Calculated properties

formula & space group & experiment & theory & result \\
\hline
CoSiO$_{3}$ & C2/c & - & r2SCAN+U & formation energy per atom -2.37 eV/atom \\
ScSnB$_{2}$ & P3m1 & - & r²SCAN & theoretical band gap E$_{g}$ 0.00 eV \\
F6FeGa & #14 & - & r²SCAN & maximum atomic magnetic moment μ$_{max}$ 4.00 Bohr magnetons; magnetisation μ$_{0M}$ 0.00 T; energy gain of the FM state over the most stable alternative spin configuration -125 meV per magnetic atom \\
Hf$_{3}$Ni$_{2}$ & P4/mbm & - & r²SCAN & cell volume per atom 17.1 Å3/atom \\
Sr$_{2}$CrMoO$_{6}$ & P2$_{1}$/c & - & r2SCAN+U & formation energy per atom -2.73 eV/atom \\
CsNpO$_{4}$ & P2$_{1}$/c & - & r²SCAN & cell volume per atom 18.9 Å3/atom \\
CaB2O4 & Pna21 & CaB2O4 (Pbcn): formation enthalpy -2031 kJ/mol, or -3.0071 eV/atom (298 K) & r²SCAN & formation energy per atom -2.91 eV/atom \\
CsCrCu3As2 & Pnma & - & r2SCAN+rVV10 & magnetic moment per atom 0.00 Bohr magnetons per atom \\
O3-LiCrO$_{2}$ & - & - & r2SCAN+rVV10 & theoretical minimum direct energy gap 3.02 eV \\
WFeB & P-62m & - & GGA-PBE & cell volume per atom 10.5 Å3/atom \\
W$_{3}$O$_{8}$ & Cmmm & - & r²SCAN & maximum atomic magnetic moment μ$_{max}$ 0.41 Bohr magnetons; magnetisation μ$_{0M}$ 0.00 T; unsigned degree of spin polarisation at E$_{F}$ 0.0 %; energy gain of the FM state over the most stable alternative spin configuration -1 meV per magnetic atom \\
Na$_{5}$LiBi$_{2}$ & P-4m2 & - & r2SCAN+rVV10 & formation energy per atom -0.50 eV/atom \\
Mn2OF2 & I-42d & - & r2SCAN+U & cell volume per atom 12.2 Å3/atom \\
Fe$_{2}$CoRh & F-43m & - & GGA-PBE & maximum atomic magnetic moment μ$_{max}$ 2.85 Bohr magnetons; magnetisation μ$_{0M}$ 1.95 T; unsigned degree of spin polarisation at E$_{F}$ 74 %; energy gain of the FM state over the most stable alternative spin configuration 118 meV per magnetic atom \\
V$_{2}$MoSi & P4$_{2}$/mmc & - & r²SCAN & formation energy per atom -0.49 eV/atom \\
CsCoO$_{2}$ & I-42d & CsCoO2 (Cmce): ordered moment 2.628 μB (for Co, 300 K, neutron powder diffraction) & r2SCAN+U & maximum atomic magnetic moment μ$_{max}$ 2.72 Bohr magnetons; magnetisation μ$_{0M}$ 0.00 T; energy gain of the FM state over the most stable alternative spin configuration -308 meV per magnetic atom \\